First-principles data

At the r2SCAN level, GdF3 (Pnma) shows a bulk over shear modulus of 2.30, a longitudinal sound speed of 5.30 km/s, a transverse sound speed of 2.78 km/s, a mean sound speed of 3.11 km/s, a Debye temperature of 398 K and a minimum lattice thermal conductivity of 1.1 W/(m K).

At the HSE06 level, RhMnKCl6 (P312) shows a computed band gap of 3.18 eV.

According to r2SCAN, ScMgGa3 (Cmcm) has a colour CIELAB (L*) of 81, a colour CIELAB (a*) of 3, a colour CIELAB (b*) of -2 and a colour CIELAB (C*) of 4.

At the r²SCAN+U level, V2NiO6 (P42/mnm) shows a volume of 9.8 Å³/atom. Experimentally, V2NiO6 (P-1) has a volume of 10.88 Å³/atom (diffraction).

At the r²SCAN+rVV10 shifted to the HSE06 gap level, CsCrP2Se2S5 (C2) shows a refractive index at 589 nm (at 3° from c) of 2.35, a refractive index at 589 nm (along b) of 2.47 and a refractive index at 589 nm (nearly perpendicular to the bc plane) of 2.60.

At the r²SCAN+rVV10 level, BaScBi3 (Pbcm) shows a quadrupole coupling size (Sc) of 8.37 MHz and a highest NQR line (Sc) of 1.61 MHz.

According to r2SCAN, Pt2MnHf6 (Amm2) has a states at Fermi level with spin-orbit coupling of 0.99 per eV per atom and a cohesive energy with spin-orbit coupling of 6.00 eV/atom.

According to r2SCAN, UIrGe (Pnma) has a volume of 19.0 Å³/atom.